hexagonal Sc6CoSe2 (space group P-62m)
functional: PBEsol+DMFT
largest persistent d-electron local moment in the paramagnet: 0.168 Bohr magnetons
maximum short-time (τ = 0) d-shell moment: 1.436 Bohr magnetons
quasiparticle mass enhancement: 1.048

bcc tin, at 4.5 GPa
functional: r2SCAN meta-GGA
average volume per atom: 25 Å³/atom
expt.: Sn (I41/amd) at ambient pressure: volume = 27.05 Å³/atom (diffraction)

orthorhombic ordered Zn0.75Hg0.25Se (space group Fmm2), Aem2 order
functional: r2SCAN meta-GGA
calculated electronic band gap: 1.1 eV

Fe4PtPd3 (space group P4/mmm)
functional: DFT (PBEsol)
average volume per atom: 13 Å³/atom

tetragonal RbKHfCl6 (space group I-4)
functional: DFT-LDA
CBM effective mass: 1.93 m0

orthorhombic Mn3FeCo2Ni6 (space group Pmm2), -1% biaxial strain in the (001) plane
functional: DFT (PBEsol)
longest Co–neighbour distance in the first coordination sphere: 2.485 Å
relative change in the (001) interplanar spacing: 0.546 %

trigonal BaIrGeO6 (space group P312)
functional: DFT (PBEsol)
electronic DOS in a window of about ±0.2 eV centered on the Fermi energy: 0.620 states/eV per atom
spin polarisation in the vicinity of the Fermi level: 32.96 %
largest atomic spin magnetic moment: 0.960 Bohr magnetons

trigonal PbCdSnTe3 (space group P3m1), +3.6% biaxial strain in the (0001) plane, other dimensions held
functional: DFT (PBEsol)
E(ε) − E(0): 24.34 meV per atom
avg. in-plane stress (+ = tension): 3.291 GPa

rhombohedral Sb8S9 (space group R-3m), -0.8% uniaxial strain along [1-100]
functional: SevenNet-l3i5+D3(BJ) (machine-learned potential)
average volume per atom: 24 Å³/atom

trigonal Lu2C (space group P-3m1)
functional: DFT-LDA
average volume per atom: 19 Å³/atom

triclinic C10HgMn2O10 (space group P-1), +4.5% biaxial strain in the (010) plane, other dimensions held
functional: RS-DDH
calculated Eg (direct): 5.121 eV

rhombohedral Tl3WO3F3 (space group R3), at 4 GPa
functional: AM05
calculated electronic band gap: 3.0 eV

Ba3SSe2 (space group P-3m1)
functional: TASK
CBM effective mass: 0.43 m0

tetragonal TaRhPtZn (space group I-4m2)
functional: DFT (PBEsol)
ΔHf: -0.6 eV per atom

tetragonal Ti2CoAl5 (space group P4/mmm)
functional: DFT (PBEsol)
compression modulus: 125 GPa

AgAu (space group Pmma)
functional: MACE-MPA-0 (machine-learned potential)
average volume per atom: 18 Å³/atom